Simulation summary

LDA run on ZrAgRb₂OF₅ (space group No. 107) finished: computed bandgap = 2.46 eV
AM05 run on TaRhBa₂O₆ (space group No. 225) finished: computed bandgap = 0.99 eV
r2SCAN run on Rh₃Pd (space group No. 187) finished: computed bandgap = 0.00 eV
LAK run on SrRh2B2N (space group I4/mmm), at 5 GPa finished: computed bandgap = 0.00 eV
HSE06 run on Bi₂O₂Te (space group No. 139), (001) biaxial strain, ε∥ = +1.6%, ε⊥ = 0 finished: computed bandgap = 0.20 eV
HSE06 run on Mg₃ZnSr₃Si₂ (space group No. 189), lattice fixed to that of Sr₃ZnAl₃Si₂ finished: computed bandgap = 0.00 eV
mBEEF run on ZnRa₂F₆ (space group No. 164), lattice fixed to that of Ba₂ZnF₆ finished: computed bandgap = 6.71 eV
HSE06 run on B₃N₂As (space group No. 119), +2.25% uniaxial deformation along [110] finished: computed bandgap = 1.79 eV
PBEsol0 run on B3 MgSe finished: computed bandgap = 4.16 eV; vs measured: band gap = 4.05 eV (zinc blende, 300 K)
HSEsol run on ZnCdMgS₃ (space group No. 160) finished: computed bandgap = 2.82 eV
rev-vdW-DF2 run on 1T-TiTe₂, +1.5% uniaxial deformation along [11̄00] finished: computed bandgap = 0.00 eV; vs measured: unstrained TiTe2 (P-3m1): band gap = 0 eV (metallic, no gap)
RS-DDH run on SnKS₃ (space group No. 2), -3% biaxial strain parallel to (001) finished: computed bandgap = 2.79 eV
HSE06 run on MgPbSSe (space group No. 115), lattice fixed to that of CdMgSSe finished: computed bandgap = 0.71 eV
HSE06 run on Ca₂Sr₄P₃At₃ (space group No. 12) finished: computed bandgap = 2.46 eV
HSE06+D3(BJ) run on ordered In₂Se₂.₅S₀.₅ (space group No. 8) finished: computed bandgap = 1.07 eV
HSE12 run on WFePb₂O₆ (space group No. 225) finished: computed bandgap = 0.00 eV
DD-PBE0 run on WNa₃O₃F₃ (space group No. 146), -1.2% uniaxial deformation along [0001] finished: computed bandgap = 8.56 eV
HSE06 run on Ti4CN3 (space group P-3m1) finished: computed bandgap = 0.00 eV
DD-RSH-CAM run on ordered Mg₀.₅Cd₀.₅S₀.₅Se₀.₅ (space group No. 160), (0001) biaxial strain, ε∥ = -2.25%, ε⊥ = 0 finished: computed bandgap = 2.86 eV
HSE06 run on Cd3Zn2Se3STe (space group Cm), +2% uniaxial strain along [010], other dimensions held finished: computed bandgap = 1.35 eV
LDA (VWN) run on ordered In₀.₅Sc₀.₂₅Ga₀.₂₅N (space group No. 160), lattice fixed to that of Y₂ScGaN₄ finished: computed bandgap = 0.76 eV
MS0 run on ordered Sr₀.₅Ca₀.₅F₂ (space group No. 141) finished: computed bandgap = 7.69 eV
HSE06+D3(BJ) run on ordered Hf₀.₅Ti₀.₅S₂ (space group No. 164), +2.4% biaxial strain parallel to (0001) finished: computed bandgap = 1.13 eV
HSE06 run on Cu₂Ag (space group No. 71) finished: computed bandgap = 0.00 eV
HSE06 run on ordered Na₀.₆Li₀.₄I (space group No. 44) finished: computed bandgap = 4.36 eV
r2SCAN run on Ca₂Rb₂H₄ClF (space group No. 139) finished: computed bandgap = 3.47 eV
r2SCAN-L run on V4GePN2 (space group P-6m2) finished: computed bandgap = 0.00 eV
HSE06 run on ordered Sn₀.₅Ge₀.₂₅Si₀.₂₅ (space group No. 25), at 1 gigapascals finished: computed bandgap = 0.00 eV
HISS run on ordered Mg₀.₁₂₅Cd₀.₅Hg₀.₃₇₅Te (space group No. 156) finished: computed bandgap = 1.06 eV
LAK run on ordered Ga₂.₅Al₀.₅NSb₂ (space group No. 156) finished: computed bandgap = 0.00 eV
HSE06 run on V (space group Fd-3m) finished: computed bandgap = 0.00 eV; vs measured: V (Im-3m): band gap = 0 eV (a metal, no gap)
HSE06 run on GaP (space group P63/mmc) finished: computed bandgap = 0.00 eV; vs measured: GaP (phase not stated): band gap = 2.25 eV (298 K, from conductivity slope or optical absorption edge, not stated which)